Computed values

LDA gives SbVS4 (space group P-6m2) (spins alternating (10-10) planes) (remark: doubtful) a density of states within about 0.4 eV of the Fermi level of 0.616 states/eV per atom.
optB88-vdW predicts that ZrWMo2S8 (space group Pmm2) (+2% uniaxial strain along [100]) (remark: doubtful: the average over energy may be far from the value at the Fermi level itself, and can even change the other way) has a density of states within about 0.4 eV of the Fermi level of 0.312 states/eV per atom.
LDA predicts that covellite CuS has a density of states within about 0.4 eV of the Fermi level of 0.299 states/eV per atom.
optB88-vdW gives RuCo$_{2}$NiSi$_{8}$ (space group Cm) (at 12 gigapascals) a density of states within about 0.4 eV of the Fermi level of 0.336 states/eV per atom.
r2SCAN gives lacunar spinel V$_{4}$GaS$_{8}$ (space group F$\bar{4}$3m) a density of states within about 0.4 eV of the Fermi level of 0.322 states/eV per atom, a spin polarisation near the Fermi level of -30.62 % and a largest spin moment on one atom of 1.310 μB. In the lab, V4GaS8 (R3m) shows an ordered moment of 0.3 μB (for V, the larger of two sites' moments, at 1.5 K, by neutron diffraction, on a powder).
r2SCAN predicts that SnMoS$_{4}$ (space group Imma) has a density of states within about 0.4 eV of the Fermi level of 0.472 states/eV per atom.
PBE gives AgCu$_{3}$O$_{8}$ (space group Amm2) a density of states within about 0.4 eV of the Fermi level of 0.527 states/eV per atom.
PBEsol predicts that VMoN$_{2}$ (space group P$\bar{3}$m1) has a density of states within about 0.4 eV of the Fermi level of 0.480 states/eV per atom.
PBEsol predicts that YFe$_{3}$ (space group R$\bar{3}$m) has a density of states within about 0.4 eV of the Fermi level of 1.038 states/eV per atom, a spin polarisation near the Fermi level of -11.30 % and a largest spin moment on one atom of 1.950 μB. In the lab, it shows an ordered moment of 1.77 μB (polycrystal, for Fe, 2 K, mean over Fe sites).
PBE gives Co2Al13Cd (space group Amm2) (-1% biaxial strain in the (001) plane) a density of states within about 0.4 eV of the Fermi level of 0.400 states/eV per atom, an energy relative to the unstrained cell of 1.495 meV/atom and a mean in-plane stress, positive in tension of -1.520 GPa.
PBE gives Nb$_{3}$Mn$_{8}$Al (space group P3m1) (biaxially strained by -3% in the (0001) plane) a density of states within about 0.4 eV of the Fermi level of 1.197 states/eV per atom and a mean in-plane stress, positive in tension of -11.09 GPa.
r2SCAN predicts that Sn$_{3}$Si$_{3}$C$_{2}$Ge$_{4}$ (space group Pmm2) (biaxially strained by -2% in the (100) plane) has a density of states within about 0.4 eV of the Fermi level of 0.097 states/eV per atom, an energy relative to the unstrained cell of 8.488 meV/atom and a mean in-plane stress, positive in tension of -3.124 GPa.
r2SCAN gives Li$_{2}$SrTa$_{2}$S$_{7}$ (space group I4/mmm) a density of states within about 0.4 eV of the Fermi level of 0.115 states/eV per atom.
PBE gives CrMnZnAl$_{9}$ (space group P$\bar{6}$m2) a density of states within about 0.4 eV of the Fermi level of 0.516 states/eV per atom, a spin polarisation near the Fermi level of -29.47 % and a largest spin moment on one atom of 1.587 μB.
PBE+D3(BJ) predicts that HfVS$_{4}$ (space group C2/m) (magnetic moments reversed on every other (010) plane) has a density of states within about 0.4 eV of the Fermi level of 0.497 states/eV per atom, a largest spin moment on one atom of 0.997 μB and an energy relative to the ferromagnetic start of 8.07 meV per V atom.
PBE predicts that RuIrCu$_{6}$Al$_{8}$ (space group Cmmm) (-0.5% [100] uniaxial strain) has a density of states within about 0.4 eV of the Fermi level of 0.291 states/eV per atom, an energy relative to the unstrained cell of 0.082 meV/atom and a uniaxial stress, positive in tension of -0.500 GPa.
PBEsol predicts that W$_{3}$C (space group Pnma) has a density of states within about 0.4 eV of the Fermi level of 0.435 states/eV per atom.
r2SCAN predicts that Zr$_{2}$TaCo$_{3}$ (space group Cm) (remark: doubtful) has a density of states within about 0.4 eV of the Fermi level of 0.802 states/eV per atom, a spin polarisation near the Fermi level of -12.39 % and a largest spin moment on one atom of 1.587 μB.
r2SCAN gives MoHf2C3 (space group P63mc) (+4.5% uniaxial strain along [11-20]) a density of states within about 0.4 eV of the Fermi level of 0.613 states/eV per atom.
r2SCAN gives Hf2NbTi5Si8 (space group Pmm2) a density of states within about 0.4 eV of the Fermi level of 0.520 states/eV per atom.
r2SCAN+D3(BJ) gives BaSi6 (space group Cmcm) a density of states within about 0.4 eV of the Fermi level of 0.268 states/eV per atom.
PBE+D3(BJ) predicts that SnZrNb$_{2}$S$_{8}$ (space group P3m1) ((0001) plane strained biaxially by +1.6%, remaining dimensions unchanged) has a density of states within about 0.4 eV of the Fermi level of 0.367 states/eV per atom, an energy relative to the unstrained cell of 5.666 meV/atom and a mean in-plane stress, positive in tension of 2.693 GPa.
r2SCAN+rVV10 gives GaAl2B3N6 (space group P3m1) (at 4 GPa) a density of states within about 0.4 eV of the Fermi level of 0.032 states/eV per atom.
PBEsol predicts that NbIrSi (space group Pnma) has a density of states within about 0.4 eV of the Fermi level of 0.392 states/eV per atom.